Calculated properties

HSEsol gives O1 S1 Th1 (P4/nmm, No. 129) a volume per atom of 17.2 Å^3/atom. When O1 S1 Th1 (P4/nmm) is measured, the volume is 17.62 Å³/atom (100 K, diffraction).